According to r²SCAN, BaSr2CaSe2S2 in P2/m has a volume per atom of 29.7 Å3/atom.
According to GGA-PBEsol, trigonal MgIr<sub>2</sub>Sn<sub>2</sub> intermetallic in No. 164 (-1.5% equibiaxial strain in (11-20)) has a volume per atom of 18.4 Å3/atom.
According to r²SCAN, tetragonal BaSrMg<sub>2</sub>Ge<sub>2</sub> (barium strontium magnesium germanide) in No. 99 has a volume per atom of 27.6 Å3/atom.
At the r²SCAN level, BeCu2BrCl3 in Cm shows a volume per atom of 21.0 Å3/atom.
According to HSE, rhombohedral NbMoCN in No. 160 has a volume per atom of 10.6 Å3/atom.
According to HSE, trigonal RaCd<sub>2</sub>Sb<sub>2</sub> (radium cadmium antimonide) in No. 164 (at 4 gigapascals) has a volume per atom of 31.2 Å3/atom.
According to r²SCAN+D3(BJ), trigonal Sr<sub>3</sub>Ga<sub>3</sub>Ge<sub>2</sub>SbO<sub>14</sub> in No. 150 (+1.5% equibiaxial strain in (0001)) has a volume per atom of 13.7 Å3/atom.
Experiment gives Sr2FeTaO6 (P21/c) a volume of 12.57 Å³/atom (diffraction). At the GGA-PBEsol level, cubic Sr<sub>2</sub>FeTaO<sub>6</sub> (strontium iron tantalum oxide) in No. 225 (remark: not the ground state) shows a volume per atom of 12.4 Å3/atom.
According to BEEF-vdW, orthorhombic Cs<sub>2</sub>K<sub>2</sub>Cu<sub>3</sub>Ag intermetallic in No. 25 has a volume per atom of 40.8 Å3/atom.
According to PET-OMat-S (machine-learned potential), In2AlNAs2 in I-4m2 (-0.5% biaxial strain in the (001) plane) has a volume per atom of 22.4 Å3/atom.
As measured, unstrained In2Te3 (F-43m) has a volume of 35.18 Å³/atom (diffraction). According to rVV10, Bi2Te3-type In2Te3 in R-3m (+1.2% uniaxial strain along [0001]) has a volume per atom of 32.4 Å3/atom.
At the r²SCAN level, orthorhombic Ba<sub>3</sub>CaSbTe<sub>2</sub>Cl in No. 71 shows a volume per atom of 39.8 Å3/atom.
According to r²SCAN, rhombohedral ordered AlSb<sub>0.75</sub>As<sub>0.25</sub> in No. 166 has a volume per atom of 22.1 Å3/atom.
At the HISS level, monoclinic AlGaAsSb in No. 9 shows a volume per atom of 25.4 Å3/atom.
According to r²SCAN, MgZn4S3Te2 in Imm2 (-2% uniaxial strain along [100]) has a volume per atom of 23.5 Å3/atom.
At the LDA level, orthorhombic GaAl<sub>2</sub>B<sub>2</sub>N<sub>5</sub> in No. 44 shows a volume per atom of 8.4 Å3/atom.
According to HISS, tetragonal Nb<sub>3</sub>Mo<sub>2</sub>Co intermetallic in No. 123 has a volume per atom of 15.7 Å3/atom.
At the GGA-PBEsol level, trigonal TiAgAl<sub>3</sub> intermetallic in No. 156 shows a volume per atom of 17.8 Å3/atom.
At the MACE-MPA-0 (machine-learned potential) level, tetragonal Na<sub>3</sub>ReO<sub>4</sub> (sodium rhenium oxide) in No. 121 shows a volume per atom of 14.7 Å3/atom.
At the LDA level, cubic barium aluminum tantalate (Ba<sub>2</sub>AlTaO<sub>6</sub>) in No. 225 shows a volume per atom of 12.2 Å3/atom.
At the BEEF-vdW level, 2H-SnS2 in P-3m1 (+1.6% biaxial strain in the (10-10) plane) shows a volume per atom of 26.2 Å3/atom.
Measurements on unstrained MgSiP2 (I-42d) find a volume of 20.65 Å³/atom (diffraction). According to PET-OMat-S (machine-learned potential), chalcopyrite magnesium silicon phosphide in No. 122 (uniaxial [100] strain of +3%) has a volume per atom of 21.3 Å3/atom.
According to PET-MAD-S 1.6+D3(BJ) (machine-learned potential), rhombohedral Te<sub>2</sub>Se in No. 160 has a volume per atom of 30.6 Å3/atom.
According to GGA-PBEsol, trigonal In<sub>7</sub>Pb<sub>2</sub> intermetallic in No. 162 has a volume per atom of 26.7 Å3/atom.
At the WC level, MgNi2Ga in P4/mmm shows a volume per atom of 12.9 Å3/atom.
At the SevenNet-l3i5+D3(BJ) (machine-learned potential) level, cubic Ba<sub>2</sub>PSbO<sub>6</sub> in No. 225 shows a volume per atom of 13.2 Å3/atom.
At the optB88-vdW level, trigonal Ge<sub>4</sub>S<sub>2</sub>Se<sub>5</sub>Te in No. 156 shows a volume per atom of 24.1 Å3/atom.
At the r²SCAN level, MoNiSi2 in P4/nmm shows a volume per atom of 12.9 Å3/atom.
At the GGA-PBEsol level, trigonal Cd<sub>2</sub>Zn<sub>4</sub>S<sub>3</sub>Se<sub>3</sub> in No. 156 shows a volume per atom of 22.5 Å3/atom.
According to GGA-PBEsol, monoclinic Sc<sub>6</sub>NiRu<sub>2</sub>Ir<sub>3</sub> intermetallic in No. 12 (uniaxial [010] strain of +1%) has a volume per atom of 16.0 Å3/atom.
According to optB88-vdW, orthorhombic In<sub>4</sub>GaP<sub>4</sub>Sb in No. 44 has a volume per atom of 27.0 Å3/atom.
According to EAM (force field), tetragonal Pd<sub>2</sub>Ni intermetallic in No. 139 (uniaxial [001] strain of +1%) has a volume per atom of 13.7 Å3/atom.